Calculated properties

compound & symmetry & case & experimental value & functional & remark & result \\
\hline
HgCdSeTe & No. 156 & - & - & DFT (PBEsol) & - & V/N 32 Å3/atom \\
SrMgYTaO6 & F-43m & - & - & HSE06 hybrid DFT & - & E$_f$ -3.1 eV/atom \\
Fe-Co-Ni compound FeCo$_2$Ni & No. 119 & (001) biaxial strain, ε$_∥$ = +1.6%, ε$_⊥$ = 0 & - & HSE06 hybrid DFT & - & theoretical bandgap 0.0 eV \\
La$_5$CSe$_4$ & No. 79 & - & - & r2SCAN+SOC & - & V/N 27 Å3/atom \\
Be$_2$HgZnTeSe$_3$ & No. 8 & (001) biaxial strain, ε$_∥$ = +1.6%, ε$_⊥$ = 0 & - & r2SCAN meta-GGA & - & mean distance to the closest neighbouring atom 2.417 angstrom; min. Be–1NN distance 2.275 angstrom; longest Be–neighbour distance in the first coordination sphere 2.525 angstrom \\
cesium uranium titanium telluride (CsUTiTe$_5$) & No. 51 & biaxially strained by +1.6% in the (001) plane & - & HSE06 hybrid DFT & - & DOS near E$_F$ (about ±0.4 eV) 0.262 states/eV per atom; spin polarization ratio near the Fermi energy 31.42 %; max. atomic spin moment m$_s$ 2.113 Bohr magnetons \\
CsCl-type TlBr & No. 221 & - & band gap 2.68 eV & evGW@r2SCAN & - & theoretical bandgap 3.8 eV \\
palladium platinum bismuth oxide (PdPtBi$_2$O$_8$) & No. 10 & biaxially strained by -0.5% in the (100) plane & - & PBEsol+DMFT & - & instantaneous d-shell moment (maximum over sites) 1.145 Bohr magnetons \\
XeC$_2$O$_4$F$_2$ & No. 12 & - & - & rVV10 & - & ⟨d$_{NN}$⟩ (C site, 2-fold coordination) 1.173 angstrom \\
CrFeCo4Al2 & R-3m & - & - & HSE06 hybrid DFT & - & V/N 12 Å3/atom \\
strontium indium oxide (Sr$_3$In$_2$O$_6$) & No. 139 & biaxially strained by +0.75% in the (001) plane & - & r2SCAN meta-GGA & - & strain component in the direction normal to (001) -0.502 % \\
Zn$_3$STe$_2$ & No. 21 & biaxially strained by -0.75% in the (001) plane & - & HSE06 hybrid DFT & - & longest S–neighbour distance in the first coordination sphere 2.456 angstrom; strain component in the direction normal to (001) 0.583 % \\
Hg5Mg2Se7 & R-3m & - & - & MGGAC & - & DOS near E$_F$ (about ±0.4 eV) 0.300 states/eV per atom \\
NbCo4Mo & C2/m & - & - & PBEsol+SOC & - & net spin moment 0.5 Bohr magnetons per atom \\
AlGa5N5As & P3m1 & - & - & PET-OMAD-S (machine-learned potential) & doubtful: it includes the strain energy of another functional's geometry & E$_f$ -0.5 eV/atom \\
Mg-Au-Al compound MgAu$_2$Al & No. 225 & - & - & DFT-LDA & - & DOS near E$_F$ (about ±0.2 eV) 0.264 states/eV per atom; Fermi-surface average of v$_F$ 13.27 10⁵ m/s \\
Na$_2$Ga$_2$GeSn & No. 187 & - & - & PBEsol+SOC & doubtful & DOS near E$_F$ (about ±0.2 eV) 0.333 states/eV per atom \\
Hf3PdNi2 & P4/mmm & - & - & r2SCAN meta-GGA & - & E$_f$ -0.5 eV/atom \\
SrGeSb$_2$O$_8$ & No. 12 & - & - & SOGGA11 & doubtful & m$_h$* (harmonic average over directions) 2.701 m₀ \\
Ba$_4$NiAsO$_8$ & No. 65 & - & - & r2SCAN meta-GGA & - & E$_f$ -2.4 eV/atom \\
CoNi2Ge4 & C2/m & - & - & DFT (PBEsol) & - & V/N 14 Å3/atom \\
Sc$_2$Ag$_2$Cu$_2$MgIn & No. 115 & - & - & DFT-LDA & - & V/N 17 Å3/atom \\
manganese nickel arsenide (MnNi$_2$As) & No. 123 & biaxially strained by -2.4% in the (001) plane & - & DFT-LDA & - & net spin moment 0.0 Bohr magnetons per atom \\
K2CdSnCl6 & R3 & on the lattice of K2CdSnBr6 & - & r2SCAN meta-GGA & doubtful & CBM effective mass 0.50 m₀ \\
C$_{18}$H$_8$N$_4$O$_2$ & No. 12 & -2% [100] uniaxial strain & unstrained C18H8N4O2 (C2/m): volume 10.04 Å³/atom (296 K, diffraction) & r2SCAN+D3(BJ)-ATM & - & V/N 10 Å3/atom \\
cesium cadmium fluoride (Cs$_2$CdF$_4$) & No. 139 & constrained to the Cs$_2$MnF$_4$ lattice & - & DFT (PBEsol) & - & K$_0$ 58 GPa \\
HP2-SiS$_2$ & No. 14 & - & - & GW (G0W0 from r2SCAN) & - & theoretical bandgap 4.3 eV \\
SiSe2 & Ibam & at 4 GPa & SiSe2 (phase not stated) at ambient pressure: band gap 2.4 eV & HSE06+D3 & - & theoretical bandgap 2.2 eV \\
barium osmium fluoride (BaOsF$_6$) & No. 148 & - & - & DFT (PBEsol) & - & net spin moment 0.2 Bohr magnetons per atom \\
strontium tin titanium oxide (SrSn$_3$Ti$_4$O$_{12}$) & No. 38 & under 16 GPa & - & evGW0@PBEsol & - & theoretical minimum direct band gap 2.799 eV \\
CmPt$_2$ & No. 227 & - & - & PBEsol+SOC & - & DOS near E$_F$ (about ±0.2 eV) 0.479 states/eV per atom; max. atomic spin moment m$_s$ 6.399 Bohr magnetons; maximum absolute m$_{orb}$ over all atomic sites 0.131 Bohr magnetons \\
yttrium copper arsenide (Y$_2$Cu$_4$As$_5$) & No. 139 & - & - & MS-PBEl & - & DOS near E$_F$ (about ±0.4 eV) 0.296 states/eV per atom \\